DFT-LDA run on CaCO₃ (calcium carbonate) (#155) finished: calculated minimum vertical band gap = 5.278 eV
revPBE0 run on MgY4Se7 (Cm) finished: calculated minimum vertical band gap = 2.606 eV
evGW@r2SCAN run on HgSb2Se2Cl2 (C2/m), +2.4% biaxial strain in the (001) plane, other dimensions held finished: calculated minimum vertical band gap = 2.131 eV
HSE06 hybrid DFT run on RbNa2CuO2 (I4/mmm) finished: calculated minimum vertical band gap = 3.883 eV
HSE06 hybrid DFT run on NaAlS₂ (#15), same cell size and shape as InAlS₂ finished: calculated minimum vertical band gap = 3.983 eV
r2SCAN meta-GGA run on Cs2SF4Cl2 (I4/m) finished: calculated minimum vertical band gap = 2.350 eV
HSE06 hybrid DFT run on GaAsO₄ (gallium orthoarsenate) (#20) finished: calculated minimum vertical band gap = 5.498 eV
GGA-PBEsol run on AlBNP (P3m1), +1.5% biaxial strain in the (0001) plane finished: calculated minimum vertical band gap = 1.196 eV
HSE06 hybrid DFT run on ordered PbS₀.₅Se₀.₅ (#12) finished: calculated minimum vertical band gap = 0.868 eV [measured: PbS0.5Se0.5 (alloy, Fm-3m): band gap = 0.33 eV (300 K)]
HSE06 hybrid DFT run on CaPbCl₂I₂ (#2) finished: calculated minimum vertical band gap = 4.086 eV
HSE06 hybrid DFT run on LaScIn₂N₄ (#12), same cell size and shape as YScIn₂N₄ finished: calculated minimum vertical band gap = 2.796 eV
r2SCAN-L run on B2NP (P-4m2) finished: calculated minimum vertical band gap = 1.582 eV
HSE06 hybrid DFT run on tetragonal silver thiogallate finished: calculated minimum vertical band gap = 2.249 eV [measured: band gap = 2.55 eV (chalcopyrite)]
r2SCAN meta-GGA run on half-Heusler LuNiSb (#216), under 8 GPa finished: calculated minimum vertical band gap = 1.476 eV
HSE06 hybrid DFT run on MgTa₂O₆ (magnesium tantalate) (#12) finished: calculated minimum vertical band gap = 6.188 eV [measured: MgTa2O6 (P42/mnm): optical gap = 4.28 eV (at an unstated temperature, from the absorption edge in transmission, on a single crystal)]
HSE06 hybrid DFT run on CdZn₂Se₃ (#156) finished: calculated minimum vertical band gap = 1.847 eV
DSH run on Ba₃Sb₂O₈ (#166), +2.4% biaxial strain parallel to (0001), zero out-of-plane strain finished: calculated minimum vertical band gap = 6.423 eV
HSE06 hybrid DFT run on Ca₂ThS₄ (#65) finished: calculated minimum vertical band gap = 3.594 eV
vdW-DF-cx run on Ba₂ZnO₃ (#71) finished: calculated minimum vertical band gap = 0.901 eV
WC run on LaPdSb (F-43m) finished: calculated minimum vertical band gap = 0.987 eV
HSE06+D3(BJ) run on InSbTe₃ (#160), under +1.5% shear between [11̄00] and [0001] finished: calculated minimum vertical band gap = 0.880 eV
HSE06 hybrid DFT run on Hf3SnO8 (P-43m) finished: calculated minimum vertical band gap = 5.921 eV
GW (G₀W₀@r2SCAN) run on KBiSe₂ (#160), under 3 GPa finished: calculated minimum vertical band gap = 2.244 eV [measured: KBiSe2 (alloy, Fm-3m) at ambient pressure: band gap = 0.84 eV (diffuse reflectance)]
HSE06 hybrid DFT run on NaSnBr₃ (sodium tin bromide) (#36), +1.5% biaxial strain parallel to (010), zero out-of-plane strain finished: calculated minimum vertical band gap = 3.202 eV